First-principles data

1. monoclinic CuAlMo2Se8 (space group P2, #3): PBE E_form -0.3 eV per atom
2. monoclinic HfZrS4 (space group P2/m, #10), (100) in-plane biaxial strain of +1%: PBE0@PBE calculated band gap 2.3 eV
3. BaW6O18 (space group P6mm): r2SCAN electronic density of states near the Fermi level (within about 0.4 eV) 0.157 states/eV per atom
4. cubic AlFe2Si (space group Fm-3m, #225): PBE electronic density of states near the Fermi level (within about 0.2 eV) 0.766 states/eV per atom, average Fermi velocity 3.242 10⁵ m/s
5. rhombohedral Bi2RuFeO6 (space group R3, #146): r2SCAN electronic density of states near the Fermi level (within about 0.2 eV) 0.593 states/eV per atom, electron spin polarization in an energy window around E_F 8.61 %, largest local spin magnetic moment μ_spin 3.933 μ_B
6. CrNiAs (space group P-62m): revPBE cell volume per atom 14 A^3/atom; vs expt.: volume 13.09 Å³/atom (diffraction)
7. trigonal GaAlN2 (space group P3m1, #156): PBE incompressibility 183 GPa
8. β-CuSe, (001) in-plane biaxial strain of -1.6%: PET-OMAD-S (machine-learned potential) total energy per atom referenced to zero strain 6.265 meV per atom, direction-averaged in-plane stress σ_ip (positive for tension) -3.444 GPa
9. monoclinic Cs2RbNiF6 (space group C2/m, #12): PBE+U E_form -2.7 eV per atom
10. tetragonal Sr5Zn4Al (space group P4/mmm, #123): SevenNet-l3i5 (machine-learned potential) cell volume per atom 30 A^3/atom
11. Nb, at a pressure of 4 GPa: MEAM (force field) cell volume per atom 18 A^3/atom; vs expt.: Nb (Im-3m) at ambient pressure: volume 17.98 Å³/atom (diffraction)
12. cubic In2O (space group Pn-3m, #224): LDA electronic density of states near the Fermi level (within about 0.2 eV) 0.521 states/eV per atom
13. Ge3Si5 (space group Pm): PBEsol harmonic average of the effective mass of holes over crystal directions 0.169 m0
14. monoclinic SnGe2Si3N8 (space group Pm, #6), -1% axial strain in the [001] direction: PBE cell length a 7.931 Å, unit cell dimension b 3.071 Å, cell parameter along the c axis 7.989 Å, density ρ 4.488 g/cm3, average nearest-neighbor distance ⟨d_NN⟩ 1.784 Å, minimum distance from Ge to its nearest neighbors 1.822 Å
15. monoclinic YScN2 (space group C2/m, #12): HSE06 (remark: doubtful: the step to a band edge, which was taken from another method's bands, may not hold here) calculated band gap 0.9 eV
16. cubic ReFe3N (space group Pm-3m, #221): LDA total magnetic moment per atom 0.6 μB/atom
17. CrMnB8 (space group C2/m), +1.2% uniaxial strain along [100]: PBE maximum first-shell bond length around boron 2.219 Å, strain averaged over the two transverse directions -0.260 %
18. monoclinic Al4PAs3 (space group Pc, #7): PBEsol (remark: doubtful) electron effective mass 0.31 m0
19. GaScO3 (space group R32), on the lattice of GaAlO3: r2SCAN electron effective mass 1.18 m0
20. cubic HfZr3S8 (space group P-43m, #215): r2SCAN (remark: doubtful) harmonic average of the effective mass of holes over crystal directions 0.901 m0
21. Ga4TeSe2S (space group R3m): LDA calculated minimum direct band gap 0.363 eV
22. cubic PbSiO3 (space group Pm-3m, #221), +1.6% biaxial strain parallel to (111), zero out-of-plane strain: PET-OMat-S (machine-learned potential) total energy per atom referenced to zero strain 8.304 meV per atom, direction-averaged in-plane stress σ_ip (positive for tension) 7.654 GPa
23. Ba2TiPbO6 (space group Fm-3m): LAK cell volume per atom 15 A^3/atom
24. triclinic SnGeBi2Te5 (space group P1, #1): PW91 cell volume per atom 35 A^3/atom
25. cubic Li3Pt (space group Fm-3m, #225): PBE electronic density of states near the Fermi level (within about 0.2 eV) 0.317 states/eV per atom, average Fermi velocity 6.350 10⁵ m/s
26. InGa3AlP5 (space group R3m): PBEsol (remark: doubtful) ε(0) 12
27. BiSbTe3, sheet, +1% biaxial strain in its plane: PBE harmonic average of the effective mass of holes over crystal directions 0.497 m0
28. stishovite (SiO2), +3% axial strain in the [110] direction: GW (G₀W₀@PBE) calculated band gap 7.6 eV; vs expt.: unstrained SiO2 (P42/mnm): optical gap 8.75 eV (single crystal, 290 K, optical absorption threshold)
29. HfZrS2Se2 (space group P3m1), +2.4% biaxial strain in the (0001) plane, other dimensions held: LDA harmonic average of the effective mass of holes over crystal directions 0.526 m0, total energy per atom referenced to zero strain 12.88 meV per atom, direction-averaged in-plane stress σ_ip (positive for tension) 3.684 GPa
30. hexagonal AlI3O9 (space group P63, #173), lattice fixed to that of GaI3O9: PBE average nearest-neighbor distance ⟨d_NN⟩ 1.841 Å, avg. NN distance at the Al site (6 neighbors) 1.939 Å
31. double perovskite Ba2NiWO6: PBEsol (remark: doubtful) calculated band gap 0.9 eV; vs expt.: band gap 3.2 eV (powder, UV-visible diffuse reflectance)
32. NaFeO2 (space group C2/m): r2SCAN (remark: doubtful) total magnetic moment per atom 0.0 μB/atom; vs expt.: NaFeO2 (R-3m): saturation moment per atom 1.25 μB (in a saturating field, pulsed-field magnetization to 25 T)